With HSE06 hybrid DFT, we obtain for the (1 1 0) face of PdTl2Cl6 in #225 (13.7 Å thick film) an ionization potential (IP) of 8.02 eV. Calculations on Sr2Bi2O2S3 in #12 with MACE-MPA-0 (machine-learned potential) yield a Debye temperature from elastic constants of 190.9 K. With EAM (force field), we obtain for the (0 0 1) face of Ta10W in #12 (18.5 Å thick film) an E_surf of 2.52 J/m^2. With DFT (PBEsol), we obtain for the (001) surface of ScPd4Au5 in P-1 (12.1 Å film) an electron work function of 5.05 eV. With PET-OMat-S+D3(BJ) (machine-learned potential), we obtain for the (1 1 0) face of TaRuFeAl in #216 (4.2 Å thick film) an E_surf of 3.12 J/m^2. Calculations on the (0 0 1) face of LaPd4Sn2 in #136 (6.3 Å thick film) with MACE-MPA-0 (machine-learned potential) yield an E_surf of 1.12 J/m^2. Calculations on the (1 0 0) face of FeRh2Sn in #139 (8.2 Å thick film) with r2SCAN meta-GGA yield an E_surf of 1.86 J/m^2. With r2SCAN meta-GGA, we obtain for a substitutional selenium impurity at the phosphorus site (Se_P) in Zn2SnSiP4 in #82 (1 out of 16) a calculated largest gap near EF of 1.232 eV and a calculated energy gap between occupied and unoccupied states of 0.000 eV. With rVV10, we obtain for a neutral Se interstitial in Mo2Re2S7Se in Pm (24-atom cell, from the pure elements) (remark: doubtful: the cells may differ in a second way, such as a distortion that only some of them made, so their differences needn't come from the stated change) an E_form of 2.98 eV. With r2SCAN+SOC, we obtain for Hf10VSnSb4 in #5 a DOS near EF (about ±0.4 eV) of 0.726 states/eV per atom. With r2SCAN+SOC, we obtain for the (11-20) face of SrAuAs in #187 (6.7 Å thick film) an electron work function of 3.90 eV. With DFT (PBEsol), we obtain for NaCdP in #216 a longitudinal sound velocity vl (polycrystalline) of 4.567 km s⁻¹, a vt (polycrystal) of 2.612 km s⁻¹ and a Debye temperature from elastic constants of 312.6 K. With DFT (PBEsol), we obtain for VCo8 in #139 (remark: doubtful) a DOS near EF (about ±0.4 eV) of 1.217 states/eV per atom, a spin polarisation in the vicinity of the Fermi level of -48.11 % and a largest local magnetic moment (spin contribution) of 1.395 Bohr magnetons. Calculations on the (100) surface of ZrNiGe in P4/nmm (13.3 Å film) with r2SCAN meta-GGA yield a DOS near EF (about ±0.2 eV) of 0.684 states/eV per atom. Calculations on a substitutional chlorine impurity at the sulfur site (Cl_S) in stannite copper zinc silicon sulfide in #121 (1 out of 16) with HSE06 hybrid DFT yield a calculated largest gap near EF of 1.983 eV and a calculated energy gap between occupied and unoccupied states of 0.000 eV. In experiments on undoped Cu2ZnSiS4 (wurtz-stannite, Pmn21), the band gap is 2.99 eV (indirect, E perpendicular to c, extrapolated to 0 K). Calculations on V4MoIr5 in #123 with HSE06 hybrid DFT yield a calculated band gap of 0.00 eV. With r2SCAN+SOC, we obtain for the (10-10) surface of C14 Laves phase ScTc2 in P63/mmc (9.0 Å film) an electron work function of 3.60 eV. With DFT-LDA, we obtain for a two-dimensional (2D) nanosheet of Bi3Sb3S4Te5 in #1 (thickness of 2 layers) (remark: doubtful) an electron affinity of 4.63 eV. With r2SCAN meta-GGA, we obtain for a substitutional phosphorus impurity at the oxygen site (P_O) in calcium scandate in #141 (1 out of 16) a calculated largest gap near EF of 1.430 eV and a calculated energy gap between occupied and unoccupied states of 0.462 eV. Calculations on double perovskite La2MnNiO6 in #14 with BEEF-vdW yield a calculated band gap of 0.76 eV. Experimentally, it has a band gap of 1.4 eV. Calculations on a neutral I-on-Br antisite in Y2O2BrI in P4mm (48-atom cell, from the pure elements) with r2SCAN+rVV10 yield an E_form of 0.59 eV. Calculations on Sr7Ca3 in #2 with HSE06 hybrid DFT yield a DOS near EF (about ±0.2 eV) of 1.002 states/eV per atom. Calculations on a substitutional gallium impurity at the germanium site (Ga_Ge) (site 4 of 6) in Ge3C4 in #8 (1 out of 18) with r2SCAN+SOC yield a DOS near EF (about ±0.4 eV) of 0.164 states/eV per atom. Calculations on a substitutional silver impurity at the copper site (Ag_Cu) (site 4 of 5) in SrMgCu10 in #47 (1 out of 40) with HSE06 hybrid DFT yield a DOS near EF (about ±0.4 eV) of 0.280 states/eV per atom. With r2SCAN meta-GGA, we obtain for the (10-10) face of CdSn3Se4 in #166 (6.0 Å thick film) an electron affinity of 4.64 eV. With HSE12s, we obtain for Zr3TiS8 in R-3m a calculated minimum direct energy gap of 1.398 eV. With r2SCAN+D3(BJ)-ATM+SOC, we obtain for Sc2In3N5 in #160 a mh* (harmonic average over directions) of 0.533 m_e. With HSE06 hybrid DFT, we obtain for the (010) surface of SrCa4O5 in C2/m (3.4 Å film) a calculated minimum direct energy gap of 3.345 eV. With DFT (PBEsol), we obtain for a (001) film of HfZr2Rh3 (about 15 Å thick (on the ordered crystal's own axes), with Ni for the outermost Rh) a calculated band gap of 0.00 eV. Calculations on the (1 0 0) face of silver(II) sulfate in #82 (8.8 Å thick film) with HSEsol yield a DOS near EF (about ±0.2 eV) of 0.368 states/eV per atom. Calculations on the (1 1 0) face of NbRhSb in #216 (8.7 Å thick film) with DFT (PBEsol) yield a magnetization M of 0.00 μB/atom. Calculations on a substitutional hafnium impurity at the titanium site (Hf_Ti) (site 3 of 3) in Ti5CrN6 in #12 (1 out of 15) with DFT (PBEsol) (remark: not the ground state) yield an a-axis lattice constant of 5.154 angstrom, a b of 8.926 angstrom, a c of 5.144 angstrom, an avg. dopant–NN distance (6 neighbors) of 2.149 angstrom and a volumetric strain based on volume per atom of 1.555 %.